Computed values

Ge2As2O (space group Cmc21) | DFT-PBEsol | volume per atom 21.0 Å³/atom
GaAl3P2As2 (space group Fmm2) | PET-MAD-S 1.6+D3(BJ) (machine-learned potential) | volume per atom 21.3 Å³/atom
ZrTiSi2 (space group P21/m) | PET-MAD-S 1.6 (machine-learned potential) | volume per atom 16.3 Å³/atom
CGeSi6 (space group P3m1) | DFT-PBE | volume per atom 18.3 Å³/atom
Sc3GaBAlN6 (space group Cm) | MACE-MPA-0 (machine-learned potential) | volume per atom 11.7 Å³/atom
titanium (Ti) (space group P6/mmm) | DFT-r2SCAN | volume per atom 17.0 Å³/atom [measured: Ti (P63/mmc): volume = 17.66 Å³/atom (diffraction)]
BiPd2SrP (space group I4mm) | DFT-PBEsol | volume per atom 21.3 Å³/atom
ScLaBr4Cl2 (space group Pm) | DFT-PBEsol | volume per atom 29.1 Å³/atom
Sn2AuIrZr2 (space group R3m) | DFT-PBEsol | volume per atom 21.5 Å³/atom
ZnCdCl4 (space group C2/m) | PET-OMat-S+D3(BJ) (machine-learned potential) | volume per atom 23.2 Å³/atom
Si3GeC2 (space group Pm) | GFN1-xTB (tight binding) | volume per atom 14.8 Å³/atom
orthorhombic platinum monogermanide | PET-OMAD-S (machine-learned potential) | volume per atom 16.1 Å³/atom [measured: volume = 16.08 Å³/atom (diffraction)]
chalcopyrite zinc tin phosphide | DFT-PBEsol | volume per atom 22.3 Å³/atom
ZrTaIr2Si2 (space group Pmn21) | MACE-MPA-0 (machine-learned potential) | volume per atom 15.5 Å³/atom
Re2AgNaO8 (space group I-4) | DFT-PBEsol | volume per atom 13.6 Å³/atom
carbon (C) (space group R-3m) | DFT (LDA) | volume per atom 8.9 Å³/atom [measured: C (Fd-3m): volume = 5.67 Å³/atom (283 K, diffraction)]